With GGA-PBE, we obtain for FeCoPtNi intermetallic in Pmmm ((001) in-plane biaxial strain of +1.5%) a volume of 12.7 Å³ per atom.
With MACE-MPA-0 (machine-learned potential), we obtain for Al3As2P in P3m1 (-2% [11-20] uniaxial strain) a volume of 22.2 Å³ per atom.
Calculations on spinel ZnGa2O4 in Fd-3m (+3.6% uniaxial strain along [111]) with GFN1-xTB (tight binding) yield an energy relative to the unstrained cell of 5.599 meV/atom and a uniaxial stress, positive in tension of 4.168 GPa.
With MACE-MPA-0 (machine-learned potential), we obtain for La2AlGaSe6 (lanthanum aluminum gallium selenide) in P4/mmm (remark: without LO-TO splitting) a highest zone-center phonon frequency of 306 cm⁻¹.
With DFT-LDA, we obtain for BiMnSe3 (bismuth manganese selenide) in C2/m a net magnetic moment of 0.00 μB per atom.
In experiments on unstrained SiC (P3m1), the volume is 10.35 Å³/atom (diffraction). With MEAM (force field), we obtain for 21R-carborundum (-0.5% [0001] uniaxial strain) a volume of 10.3 Å³ per atom.
With r2SCAN+rVV10, we obtain for MgLu2In in Fm-3m an elastic constant C44 of 66.00 GPa and a Poisson's ratio (Hill average) of 0.303.
With DFT-LDA, we obtain for AlGaNP in Pmm2 (+0.5% [100] uniaxial strain) a density of states at the Fermi level of 0.027 states/eV per atom.